crystal  space group  system  lab value  functional  remark  result
Mg<sub>6</sub>Pd<sub>2</sub>Zn  P-3m1, no. 164  Sn-for-Mg substitution (SnMg) (next to 3 Mg, 3 Pd and 1 Zn), substituted fraction x = 1/24  -  DFT-PBEsol  -  substitution energy -0.27 eV
Sr<sub>3</sub>Al<sub>2</sub>Sn<sub>2</sub>  Immm, no. 71  -  volume 31.21 Å³/atom (diffraction)  DFT (r2SCAN)  -  volume 31.9 Å³/atom
CeCoSi<sub>2</sub>  Cmcm, no. 63  Al-for-Si substitution (AlSi) (3-fold site), substituted fraction x = 1/16  -  SOGGA  -  substitution energy 1.20 eV
AlB2-type TaB2  P6/mmm  W substituting for Ta, 1 in 8  -  DFT-PBEsol  -  substitution energy 1.73 eV
Pt5Se7Te3  Cm  -  -  mBEEF  -  density of states within about 0.4 eV of the Fermi level 0.279 states/eV per atom
Zr<sub>6</sub>PtPd(100) slab  I4/mmm, no. 139  9.3 Å thick  -  DFT-PBEsol  -  calculated band gap 0.00 eV
CaIrB  C2/m  (100) surface, 10.5 Å film  -  hybrid DFT (HSE06)  -  work function 4.05 eV
Ba<sub>6</sub>Mg<sub>2</sub>In(001) slab  Fmmm, no. 69  9.1 Å thick  -  hybrid DFT (HSE06)  doubtful: it includes the strain energy of another functional's geometry  surface energy 0.36 J/m2
Sr<sub>2</sub>NiO<sub>3</sub>Cl  -  (100)-oriented film, about 8 Å thick, with manganese in place of the outermost nickel  -  DFT (LDA)  -  ionization potential 3.92 eV
NbPt<sub>2</sub>(100) slab  Immm, no. 71  5.6 Å thick  -  hybrid DFT (HSE06)  -  work function 4.68 eV
LaNi<sub>2</sub>Zn<sub>5</sub>(010) slab  Immm, no. 71  10.8 Å thick  -  DFT (r2SCAN)  -  work function 3.84 eV
Sc<sub>2</sub>BiSbTe<sub>6</sub>  Pm, no. 6  two-dimensional (2D) nanosheet, 2 ML  -  HSEsol  doubtful  ionization potential 3.70 eV
CoCu<sub>2</sub>Al<sub>4</sub>  C2/m, no. 12  Ag-for-Cu substitution (AgCu), substituted fraction x = 1/10  -  DFT (r2SCAN)  -  density of states within about 0.4 eV of the Fermi level 0.494 states/eV per atom
Mg<sub>2</sub>Rh<sub>2</sub>Zn  P4/mbm, no. 127  neutral Zn vacancy (VZn), supercell of 40 atoms  -  DFT (LDA)  -  density of states within about 0.4 eV of the Fermi level 0.612 states/eV per atom
YPt<sub>2</sub>Ge(11-20) slab  P6<sub>3</sub>/mmc, no. 194  10.8 Å thick  -  hybrid DFT (HSE06)  -  work function 4.03 eV
VIrAl2  Fm-3m  -  -  MACE-MPA-0 (machine-learned potential)  without LO-TO splitting  highest zone-center phonon 286 cm-1